First-principles data

Q: What does GFN1-xTB (tight binding) give for rhombohedral bismuth telluride (space group R-3m) (under uniaxial strain of -3% in the [11-20] direction) (remark: without LO-TO splitting)?
A: The highest Γ-point phonon frequency is 179 cm-1.
In the lab, unstrained Bi2Te3 (R-3m) shows a highest zone-centre phonon of 134 cm⁻¹ (single crystal, 298 K, A1g Raman mode, bulk, Raman spectroscopy).

Q: What does PET-OMAD-S (machine-learned potential) give for orthorhombic Y₂PtZn (space group Amm2) (remark: without LO-TO splitting)?
A: The highest Γ-point phonon frequency is 186 cm-1.

Q: What does r2SCAN give for tetragonal Ta₂Pb (space group I4/mmm) (biaxially strained by -1.2% in the (110) plane) (remark: without LO-TO splitting)?
A: The highest Γ-point phonon frequency is 168 cm-1.

Task: estimate the LDA result for rhombohedral Ti₂Se₃ (space group R-3c) (remark: without LO-TO splitting).
Answer: highest Γ-point phonon frequency 316 cm-1

Task: estimate the PET-OMAD-S (machine-learned potential) result for tetragonal Cd₄MgSe₅ (space group I-4m2) (remark: without LO-TO splitting).
Answer: highest Γ-point phonon frequency 291 cm-1

Q: What does PBEsol give for hexagonal calcium oxide (space group P6₃/mmc) (biaxially strained by -0.75% in the (0001) plane) (remark: without LO-TO splitting)?
A: The highest Γ-point phonon frequency is 528 cm-1.
Experimentally, unstrained CaO (Fm-3m) has a highest zone-centre phonon of 295 cm⁻¹ (infrared dielectric response).

Task: estimate the r2SCAN result for trigonal InGa₅As₃Sb₃ (space group P3m1) (remark: without LO-TO splitting).
Answer: highest Γ-point phonon frequency 254 cm-1

Task: estimate the PBEsol result for half-Heusler MgPtSn (remark: without LO-TO splitting).
Answer: highest Γ-point phonon frequency 242 cm-1

Q: What does r2SCAN give for trigonal Ni₉CdIn₂ (space group P-3m1) (keeping the Pt₉CdIn₂ lattice) (remark: without LO-TO splitting)?
A: The highest Γ-point phonon frequency is 139 cm-1.

Task: estimate the HISS result for LiYSTe (space group P3m1) (remark: without LO-TO splitting).
Answer: highest Γ-point phonon frequency 385 cm-1

Task: estimate the r2SCAN result for rhombohedral MgCd₂ZnS₄ (space group R3m) (remark: without LO-TO splitting).
Answer: highest Γ-point phonon frequency 377 cm-1

Task: estimate the CHGNet 0.3.0 (machine-learned potential) result for hexagonal Mg₂LaHgP₃ (space group P6₃/mmc) (remark: without LO-TO splitting).
Answer: highest Γ-point phonon frequency 305 cm-1

Task: estimate the GAM result for orthorhombic MgHg₄SeTe₄ (space group Imm2) (remark: without LO-TO splitting).
Answer: highest Γ-point phonon frequency 230 cm-1

Q: What does LDA give for trigonal HfRuI₆ (space group P-31m) (biaxially strained by -1.5% in the (0001) plane) (remark: without LO-TO splitting)?
A: The highest Γ-point phonon frequency is 215 cm-1.

Task: estimate the GFN1-xTB (tight binding) result for rhombohedral InAl₃BAs₅ (space group R3m) (remark: without LO-TO splitting).
Answer: highest Γ-point phonon frequency 606 cm-1

Q: What does r2SCAN give for hexagonal HgScAu₂Si₂ (space group P-6m2) ((0001) in-plane biaxial strain of +4.5%, no out-of-plane cell relaxation) (remark: without LO-TO splitting)?
A: The highest Γ-point phonon frequency is 272 cm-1.

Q: What does HSE06 give for K2ZnGeCl6 (space group R3) (+3% biaxial strain in the (10-10) plane) (remark: without LO-TO splitting)?
A: The highest Γ-point phonon frequency is 346 cm-1.

Task: estimate the PBEsol result for rhombohedral Ga₄BSb₅ (space group R3m) (remark: without LO-TO splitting).
Answer: highest Γ-point phonon frequency 535 cm-1

Task: estimate the MACE-MPA-0 (machine-learned potential) result for trigonal In₃AlP₂Sb₂ (space group P3m1) (keeping the Ga₃AlP₂Sb₂ lattice) (remark: without LO-TO splitting).
Answer: highest Γ-point phonon frequency 467 cm-1

Task: estimate the PET-OMat-S (machine-learned potential) result for trigonal ScTi₃Sb₂P₂ (space group P3m1) (remark: without LO-TO splitting).
Answer: highest Γ-point phonon frequency 392 cm-1

Q: What does MACE-MPA-0 (machine-learned potential) give for cubic MnAl₃ (space group Pm-3m) (at 12 gigapascals) (remark: without LO-TO splitting)?
A: The highest Γ-point phonon frequency is 385 cm-1.

Q: What does PBEsol give for cubic Y₂AgSn (space group Fm-3m) (remark: without LO-TO splitting)?
A: The highest Γ-point phonon frequency is 155 cm-1.

Q: What does r2SCAN+D3(BJ) give for BiSbSTeSe (space group Cm) (+1% biaxial strain in the (100) plane) (remark: without LO-TO splitting)?
A: The highest Γ-point phonon frequency is 229 cm-1.

Q: What does r2SCAN give for cubic aluminum nitride (space group F-43m) (at 1.5 gigapascals) (remark: without LO-TO splitting)?
A: The highest Γ-point phonon frequency is 674 cm-1.
Experimentally, AlN (F-43m) has a highest zone-centre phonon of 646 cm⁻¹ (film, infrared spectroscopic ellipsometry).

Q: What does HSE06 give for monoclinic MgCdTeS (space group Pm) (sheared by +1.8% between the [001] and [010] axes) (remark: without LO-TO splitting)?
A: The highest Γ-point phonon frequency is 331 cm-1.

Q: What does r2SCAN give for orthorhombic TiGeO₄ (space group Cmmm) (under uniaxial strain of +0.75% in the [001] direction) (remark: without LO-TO splitting)?
A: The highest Γ-point phonon frequency is 824 cm-1.

Task: estimate the r2SCAN result for monoclinic Li₆YLuSb₄ (space group C2/m) (remark: without LO-TO splitting).
Answer: highest Γ-point phonon frequency 412 cm-1

Q: What does Stillinger-Weber (force field) give for rhombohedral Cd₆ZnSe₃Te₄ (space group R3m) (remark: without LO-TO splitting)?
A: The highest Γ-point phonon frequency is 289 cm-1.

Task: estimate the r2SCAN result for cubic indium oxide (remark: without LO-TO splitting).
Answer: highest Γ-point phonon frequency 620 cm-1
In the lab, In2O3 (Ia-3) shows a highest zone-centre phonon of 628 cm⁻¹ (cubic bixbyite, powder, 300 K, Raman scattering).

Q: What does SevenNet-0 (machine-learned potential) give for Mg2Nb2S7 (space group C2/m) (remark: without LO-TO splitting)?
A: The highest Γ-point phonon frequency is 487 cm-1.

Q: What does PET-OMAD-S (machine-learned potential) give for hexagonal SrCuP (space group P-6m2) (remark: without LO-TO splitting)?
A: The highest Γ-point phonon frequency is 275 cm-1.

Task: estimate the r2SCAN result for cubic LaSc₃S₄ (space group Pm-3m) (biaxially strained by -0.75% in the (001) plane) (remark: without LO-TO splitting).
Answer: highest Γ-point phonon frequency 391 cm-1